First-principles data

rhombohedral COS [R3m], at a pressure of 3 GPa
functional: r2SCAN+D3(BJ)
remark: without LO-TO splitting
highest zone-center phonon: 2049 cm⁻¹
measured: COS (R3m): highest zone-centre phonon = 2004 cm⁻¹ (film, 65 K, infrared transmission at normal incidence)

monoclinic MnCoPd2 [C2/m]
functional: DFT (LDA)
formation energy: 0.15 eV per atom

orthorhombic ordered Hg0.4Cd0.6Se0.8Te0.2 [Imm2]
functional: DFT (r2SCAN)
remark: doubtful: the gap is so narrow that the bands may be crossed or inverted
computed smallest direct gap: 0.128 eV

Pd2CuGe [Pmmn], on the lattice of Pd2CuSn
functional: DFT (LDA)
density of states within about 0.4 eV of the Fermi level: 0.488 states/eV per atom

hexagonal Fe6AlGe2 [P-62m]
functional: DFT (r2SCAN)
remark: doubtful
formation energy: 0.01 eV per atom

Fe2CoNiGe8 [Immm]
functional: SevenNet-l3i5 (machine-learned potential)
volume: 17.0 Å³ per atom

Rb2GeBr2I2 [I4/mmm], +2% biaxial strain in the (001) plane, other dimensions held
functional: DFT (PBEsol)
hole mass (harmonic mean over directions): 0.198 m_e
energy relative to the unstrained cell: 4.185 meV/atom
mean in-plane stress, positive in tension: 0.859 GPa

tetragonal Hf3FeIr2 [P4/mmm], (001) biaxial strain, ε = -1.2%
functional: SOGGA
remark: doubtful
density of states within about 0.2 eV of the Fermi level: 0.741 states/eV per atom

rhombohedral Sn2Si6C7Ge [R3m]
functional: PET-OMAD-S (machine-learned potential)
volume: 12.7 Å³ per atom

tetragonal Pt5CoAl4 [P4/mmm]
functional: PET-OMat-S (machine-learned potential)
lowest optical phonon at the zone centre (negative if imaginary): 37.60 cm⁻¹

rhombohedral ordered In0.5Al0.5Sb [R3m], (0001) biaxial strain, ε = +2%
functional: DFT (r2SCAN)
electron effective mass: 0.05 electron masses

rhombohedral GeSi8C [R3m], -4.5% strain along the [11-20] axis, no transverse cell relaxation
functional: DFT (PBEsol)
density of states within about 0.2 eV of the Fermi level: 0.115 states/eV per atom
energy relative to the unstrained cell: 19.97 meV/atom
uniaxial stress, positive in tension: -7.992 GPa

orthorhombic ordered In0.25Al0.75P0.5As0.5 [Cmm2], using the GaAl3P2As2 cell parameters
functional: hybrid DFT (HSE06)
mean distance to the nearest neighbour: 2.382 Å
mean distance from the In site to its 4 nearest neighbours: 2.518 Å

monoclinic C9H4ClN3S2 [P21/c]
functional: HSE06+D3
computed smallest direct gap: 2.572 eV

orthorhombic ordered Sc3Cu2Al0.5In0.5 [Fmmm]
functional: DFT (r2SCAN)
volume: 18.4 Å³ per atom

monoclinic ordered Ba0.5Sr0.5Bi2O6 [C2/m], (001) biaxial strain, ε = -0.8%
functional: DFT (r2SCAN)
energy relative to the unstrained cell: 0.806 meV/atom
mean in-plane stress, positive in tension: -0.777 GPa

WS2 [P-6m2], -0.75% biaxial strain in the (0001) plane
functional: LC-ωPBE
computed smallest direct gap: 6.509 eV
measured: WS2 (P63/mmc): smallest direct gap = 1.97 eV (roughly, as the A exciton's energy, at an unstated temperature, by spectroscopic ellipsometry, on exfoliated multilayer flakes)

Cr4Mo [R-3m]
functional: DFT (r2SCAN)
volume: 12.3 Å³ per atom

trigonal MnNiCl6 [P-31m]
functional: HLE16
largest spin moment on one atom: 3.683 μB

cubic RuVCoGa [F-43m], using the RuFeCoGa cell parameters
functional: DFT (LDA)
magnetic moment: 0.20 μB per atom
measured: unstrained RuVCoGa (alloy, Pm-3m): saturation moment per atom = 0.21 μB (5 K, VSM magnetisation isotherm up to 40 kOe)

PbSnZn2Te4 [P3m1]
functional: DFT (PBEsol)
remark: without LO-TO splitting
highest zone-center phonon: 190 cm⁻¹

orthorhombic NiGe, shear strain of +1.2% between the [100] and [001] directions
functional: SOGGA11
density of states within about 0.2 eV of the Fermi level: 0.326 states/eV per atom

trigonal Co7RhNi2 [P3m1]
functional: MVS
computed band gap: 0.00 eV

tetragonal La2Pt2Pd4B [I4/mmm]
functional: TPSS
computed band gap: 0.00 eV